Simulation summary

AlCu [P4/mmm], +2.25% biaxial strain in the (001) plane, other dimensions held by vdW-DF-cx → lowest optical-branch frequency at the BZ center (negative for an imaginary mode) 204.8 cm-1
Ta5NbN6 [Pmm2] by rev-vdW-DF2 → mean atomic volume 10.8 Å³/atom
hafnium diselenide (HfSe2) [P21/c], (100) in-plane biaxial strain of -2% by DFT (PBE) (remark: doubtful) → average ε∞ 13.78, n_avg (long-wavelength limit, mean over directions) 3.712; vs experimental value: unstrained HfSe2 (P-3m1): electronic permittivity = 7.25 (in the basal plane, FTIR micro-reflectance), refractive index = 2.84 (at 589 nm, only one index listed)
CuZnSn2O6 [R3], P = 8 GPa by DFT (PBEsol) → calculated band gap 0.00 eV
Mo [Im-3m] by DFT (PBEsol) (remark: doubtful) → average nearest-neighbour interatomic distance 2.712 Å, average Mo-site bond length (8 nearest neighbors) 2.712 Å
Ga3As2Sb [P3m1], strained +2.25% in shear between [11-20] and [1-100] by DFT (PBEsol) → average nearest-neighbour interatomic distance 2.477 Å, minimum first-shell distance around Ga 2.444 Å, longest Ga–X distance (X = first-shell neighbor) 2.642 Å
ordered SnS1.25Se0.75 [Cm] by SevenNet-0 (machine-learned potential) → mean atomic volume 25.9 Å³/atom
ZrPtSe4 [C2/m] by PBE+D3(BJ) → average Zr-site bond length (6 nearest neighbors) 2.676 Å